HfZrCN in P4/mmm, no. 123; PET-OMAD-S (machine-learned potential); Voigt–Reuss–Hill shear modulus 158.7 GPa; Young's modulus E in the Hill approximation 389.1 GPa; c11 441.8 GPa; c12 177.9 GPa; c13 91.74 GPa; c33 525.1 GPa
ordered CdSe0.5Te0.5 in P3m1, no. 156; GGA-PBE; Voigt–Reuss–Hill shear modulus 12.72 GPa; Young's modulus E in the Hill approximation 34.41 GPa; c11 56.49 GPa; c12 31.80 GPa; c13 27.04 GPa
CdHgSSe in P3m1; MACE-MPA-0 (machine-learned potential); Voigt–Reuss–Hill shear modulus 13.74 GPa; Young's modulus E in the Hill approximation 37.29 GPa; c11 60.85 GPa; c12 35.41 GPa; c13 29.98 GPa; c33 79.31 GPa
ZrWTe8 in P422, no. 89; PET-MAD-S 1.6 (machine-learned potential); Voigt–Reuss–Hill shear modulus 18.72 GPa; Young's modulus E in the Hill approximation 46.16 GPa; c11 78.26 GPa; c12 14.49 GPa; c13 -2.17 GPa; c33 82.91 GPa
HfGe2SiO8 in C2, no. 5; MACE-MPA-0 (machine-learned potential); Voigt–Reuss–Hill shear modulus 19.68 GPa; Young's modulus E in the Hill approximation 43.29 GPa; νH 0.100; polycrystalline longitudinal sound velocity 3.472 km s⁻¹; transverse acoustic velocity vT in polycrystalline form 2.315 km s⁻¹; Debye characteristic temperature from elastic data 287.0 K
InSb3S6 in R3m, no. 160; PET-OMAD-S+D3(BJ) (machine-learned potential); Voigt–Reuss–Hill shear modulus 23.07 GPa; Young's modulus E in the Hill approximation 59.59 GPa; νH 0.291
AuCo3Sn4 in C2/m; PET-OMat-S (machine-learned potential); Voigt–Reuss–Hill shear modulus 36.02 GPa; Young's modulus E in the Hill approximation 97.14 GPa; νH 0.348; polycrystalline longitudinal sound velocity 4.035 km s⁻¹; transverse acoustic velocity vT in polycrystalline form 1.947 km s⁻¹; Debye characteristic temperature from elastic data 246.2 K
WTaIr2Co4 in Amm2, no. 38; PET-OMat-S (machine-learned potential); Voigt–Reuss–Hill shear modulus 143.4 GPa; Young's modulus E in the Hill approximation 365.2 GPa; νH 0.273; polycrystalline longitudinal sound velocity 5.401 km s⁻¹; transverse acoustic velocity vT in polycrystalline form 3.019 km s⁻¹; Debye characteristic temperature from elastic data 425.6 K
rock-salt indium mononitride; RPBE; Voigt–Reuss–Hill shear modulus 89.98 GPa; Young's modulus E in the Hill approximation 224.7 GPa; c11 231.8 GPa; c12 107.3 GPa; c44 115.2 GPa; νH 0.248
AlB3P4 in P-43m, no. 215; GGA-PBE; Voigt–Reuss–Hill shear modulus 102.3 GPa; Young's modulus E in the Hill approximation 243.0 GPa; c11 240.2 GPa; c12 74.62 GPa; c44 117.8 GPa
CuAu-I ordered In0.5Ga0.5As in P-4m2, no. 115; GGA-PBE (remark: doubtful: the run may have ended in a false, metastable or unconverged electronic or spin state); Voigt–Reuss–Hill shear modulus 28.91 GPa; Young's modulus E in the Hill approximation 73.53 GPa; c11 93.59 GPa; c12 27.04 GPa; νH 0.272; empirical Vickers hardness estimate 4.366 GPa
vacancy-ordered double perovskite Cs2SnCl6 in Fm-3m; r²SCAN; Voigt–Reuss–Hill shear modulus 6.49 GPa; Young's modulus E in the Hill approximation 16.44 GPa; c11 18.20 GPa; c12 8.50 GPa; c44 7.89 GPa
rhombohedral potassium metaniobate in R3m, no. 160; GGA-PBE; Voigt–Reuss–Hill shear modulus 33.08 GPa; Young's modulus E in the Hill approximation 89.41 GPa; c11 197.6 GPa; c12 70.05 GPa; c13 43.99 GPa
NiSiN2 in P3m1, no. 156; MACE-MPA-0 (machine-learned potential); Voigt–Reuss–Hill shear modulus 53.07 GPa; Young's modulus E in the Hill approximation 142.2 GPa; max. Γ phonon freq. (computed cell) 655.2 cm⁻¹; νH 0.339; polycrystalline longitudinal sound velocity 6.779 km s⁻¹; transverse acoustic velocity vT in polycrystalline form 3.343 km s⁻¹
2H-WS2 in P63/mmc; r2SCAN+rVV10; Voigt–Reuss–Hill shear modulus 43.74 GPa; Young's modulus E in the Hill approximation 106.4 GPa; c11 259.4 GPa; c12 61.63 GPa; c13 11.75 GPa [measured: WS2 (P63/mmc): Young's modulus = 302.4 GPa (monolayer)]
ordered In0.5Ga0.5SbN2 in R3m, no. 160; PET-OMAD-S (machine-learned potential); Voigt–Reuss–Hill shear modulus 11.12 GPa; Young's modulus E in the Hill approximation 32.06 GPa; c11 127.8 GPa; c12 126.1 GPa; c13 93.95 GPa; c33 81.91 GPa
Cs2AgYI6 in Fm-3m, no. 225; GGA-PBEsol; Voigt–Reuss–Hill shear modulus 8.35 GPa; Young's modulus E in the Hill approximation 22.21 GPa; c11 35.18 GPa; c12 15.16 GPa; c44 7.39 GPa
Ni4Cd3Ge3 in P2/m, no. 10; PET-OMat-S (machine-learned potential); Voigt–Reuss–Hill shear modulus 40.37 GPa; Young's modulus E in the Hill approximation 106.7 GPa
Cu2InGaO4 in C2/m; MACE-MPA-0 (machine-learned potential); Voigt–Reuss–Hill shear modulus 44.05 GPa; Young's modulus E in the Hill approximation 118.4 GPa; νH 0.344; polycrystalline longitudinal sound velocity 5.533 km s⁻¹; transverse acoustic velocity vT in polycrystalline form 2.701 km s⁻¹; Debye characteristic temperature from elastic data 385.1 K
trizinc tellurate in R3, no. 146; MACE-MPA-0 (machine-learned potential); Voigt–Reuss–Hill shear modulus 38.47 GPa; Young's modulus E in the Hill approximation 105.9 GPa; c11 246.7 GPa; c12 141.3 GPa; c13 86.38 GPa; c33 196.1 GPa
Sc2YAlN4 in P4/mmm, no. 123; GGA-PBEsol; Voigt–Reuss–Hill shear modulus 144.0 GPa; Young's modulus E in the Hill approximation 345.8 GPa; c11 376.4 GPa; c12 73.84 GPa; c13 110.1 GPa; c33 398.3 GPa
cubic SrSnO3 in Pm-3m; r²SCAN; Voigt–Reuss–Hill shear modulus 102.3 GPa; Young's modulus E in the Hill approximation 254.8 GPa; c11 324.9 GPa; c12 88.12 GPa; c44 92.74 GPa
TaTi3Si4 in Pmmm; PET-OMAD-S (machine-learned potential); Voigt–Reuss–Hill shear modulus 49.56 GPa; Young's modulus E in the Hill approximation 133.1 GPa
HfO2 in P42/nmc; r²SCAN; Voigt–Reuss–Hill shear modulus 64.42 GPa; Young's modulus E in the Hill approximation 174.8 GPa; c11 396.1 GPa; c12 247.2 GPa; c13 71.87 GPa [measured: HfO2 (P21/c): shear modulus = 109.2 GPa (powder, sonic resonance at room temperature); HfO2 (monoclinic, P21/c): Young's modulus = 240 GPa (298 K)]
Mg2C in Fm-3m; PET-MAD-S 1.6 (machine-learned potential); Voigt–Reuss–Hill shear modulus 74.11 GPa; Young's modulus E in the Hill approximation 174.9 GPa; c11 272.7 GPa; c12 0.41 GPa; c44 48.11 GPa; νH 0.180
MgVO3 in Cmcm, no. 63; MACE-MPA-0 (machine-learned potential); Voigt–Reuss–Hill shear modulus 33.30 GPa; Young's modulus E in the Hill approximation 90.09 GPa; νH 0.352; polycrystalline longitudinal sound velocity 7.222 km s⁻¹; transverse acoustic velocity vT in polycrystalline form 3.447 km s⁻¹; Debye characteristic temperature from elastic data 472.2 K
hexagonal cadmium(II) telluride; r²SCAN; Voigt–Reuss–Hill shear modulus 13.69 GPa; Young's modulus E in the Hill approximation 36.91 GPa; c11 59.86 GPa; c12 33.37 GPa; c13 27.10 GPa [measured: CdTe (F-43m): shear modulus = 13.9 GPa (polycrystal); CdTe (cubic, F-43m): Young's modulus = 36.52 GPa]
ordered In0.5Al0.25Ga0.25Sb0.5As0.5 in Fmm2, no. 42; MACE-MPA-0 (machine-learned potential); Voigt–Reuss–Hill shear modulus 22.32 GPa; Young's modulus E in the Hill approximation 58.24 GPa; νH 0.304; empirical Vickers hardness estimate 3.371 GPa; polycrystalline longitudinal sound velocity 3.969 km s⁻¹; transverse acoustic velocity vT in polycrystalline form 2.104 km s⁻¹
W2MoO9 in Cmmm, no. 65; PET-OMat-S (machine-learned potential); Voigt–Reuss–Hill shear modulus 107.2 GPa; Young's modulus E in the Hill approximation 264.0 GPa
AuCuSnIn in P3m1; PET-MAD-S 1.6 (machine-learned potential); Voigt–Reuss–Hill shear modulus 18.34 GPa; Young's modulus E in the Hill approximation 51.12 GPa; c11 93.94 GPa; c12 79.69 GPa; c13 59.36 GPa; c33 142.5 GPa
InGaAlSb3 in P3m1, no. 156; r2SCAN+D3(BJ); Voigt–Reuss–Hill shear modulus 28.21 GPa; Young's modulus E in the Hill approximation 71.73 GPa; c11 92.77 GPa; c12 36.42 GPa; c13 24.82 GPa; c33 113.4 GPa
LaZn3Si2 in P6/mmm, no. 191; GGA-PBE; Voigt–Reuss–Hill shear modulus 31.24 GPa; Young's modulus E in the Hill approximation 82.39 GPa; c11 114.8 GPa; c12 47.72 GPa; c13 56.77 GPa; c33 132.1 GPa